Simulation summary

formula, space group, system, experiment, functional, remark, result
In₄O₁₂Sn₃, No. 2, (21̄0) face, -, r2SCAN meta-GGA, -, γ_surf 1.14 J/m²
K2Ni(CN)2, P42/mnm, -, -, r²SCAN+rVV10, -, mean atomic volume 21.5 A^3/atom
cubic perovskite MnO₃Sr, -, -, "MnO3Sr (4-layer polytype, P63/mmc): bulk modulus = 115.6 GPa (powder, synchrotron XRD in diamond anvil cell)", r2SCAN meta-GGA, -, bulk modulus B 193 GPa
Tl4Sr3O5, P21/m, -, -, HSE06 hybrid DFT, -, enthalpy of formation -1.62 eV per atom
BaCuInS₃, No. 63, -, -, HSE06 hybrid DFT, -, calculated lowest direct bandgap 1.44 eV; calculated band gap with SOC 1.44 eV
Ba₇Ca₈O₁₆Sn, No. 31, -, -, r²SCAN0, -, calculated VBM–CBM gap 3.76 eV
α′-P4Se3, Pnma, Si on P's site, -, "the study of a defect (r²SCAN+rVV10, against HSE06's band edges)", -, "defect formation energy (DFE) with E_F at the center of the band gap, under defect-favoring growth conditions 2.04 eV"
AcH₃Pd, No. 221, -, -, r2SCAN meta-GGA, -, enthalpy of formation -0.52 eV per atom
Ag₃Se₄V, No. 215, -, -, r²SCAN+rVV10, -, crystal density 5.09 g/cm3; energy above the convex hull of competing phases 66 meV atom⁻¹; cohesive energy 3.49 eV per atom
O₆SiTeZn, No. 149, -, -, r2SCAN meta-GGA, -, mean atomic volume 10.2 A^3/atom
Bi₄NiPd₆Te₄, No. 156, -, -, r2SCAN meta-GGA, the magnetic order is undecided, magnetization M 0.00 μ_B/atom
F₆Mn₂OSr₂, No. 227, -, -, r²SCAN+rVV10, -, electron density-of-states effective mass 0.55 m₀; hole DOS mass 7.09 m₀; minimum interband spacing to the next-higher band over near-edge electron states 0.75 eV; m*_e along the lightest axis 0.56 m₀; m*_e along the heaviest axis 0.56 m₀; energy separation between the CBM and the opposite-spin conduction band edge 0.00 eV
KNd2CuS4, Cmcm, "gap: HSE06, wavelength: 589, thickness: 500", -, r2SCAN meta-GGA, 4f levels left out, calculated E_P at the smallest direct gap 0.00 eV
BRh, No. 62, -, -, r2SCAN meta-GGA, -, magnetization M 0.00 μ_B/atom
LuMg₂O₆Sb, No. 148, (101̄4) face, -, r2SCAN meta-GGA, -, γ_surf 1.55 J/m²
BPd₃, No. 62, (001) face, -, r2SCAN meta-GGA, "on (001), C next to Pd, O to B", r2SCAN energy of CO₂ fragments coadsorbed on neighboring sites -1.00 eV
Ba2Hf3O8, C2/m, -, -, HSE06 hybrid DFT, -, calculated lowest direct bandgap 5.77 eV
C₃MgN₂Ti₄, No. 166, -, -, DFT (PBEsol), -, enthalpy of formation -1.11 eV per atom
GaO₄V, No. 20, -, -, r²SCAN+U, -, crystal density 2.82 g/cm3; energy above the convex hull of competing phases 36 meV atom⁻¹
K2(NO2)(NO3), Pmc21, -, -, "derived from HSE06, and from the study of self-trapping (r²SCAN, with the carrier's self-interaction removed), with any spin-orbit correction", -, calculated separation of the self-trapped hole level from the CBM (any SOC correction included in the gap) 0.90 eV
ordered Ge₀.₂₅Si₀.₇₅, No. 166, -, -, r²SCAN+rVV10, -, enthalpy of formation 0.01 eV per atom
As₄Be₂SiSn, No. 82, (121) face, -, r2SCAN meta-GGA, -, γ_surf 0.92 J/m²
LaO₁₂RbSi₂Te₂, No. 149, -, -, G0W0 from r²SCAN, -, calculated G₀W₀ gap 6.60 eV
CuInZrS3, Pnma, -, -, r2SCAN meta-GGA, -, bulk modulus B 40 GPa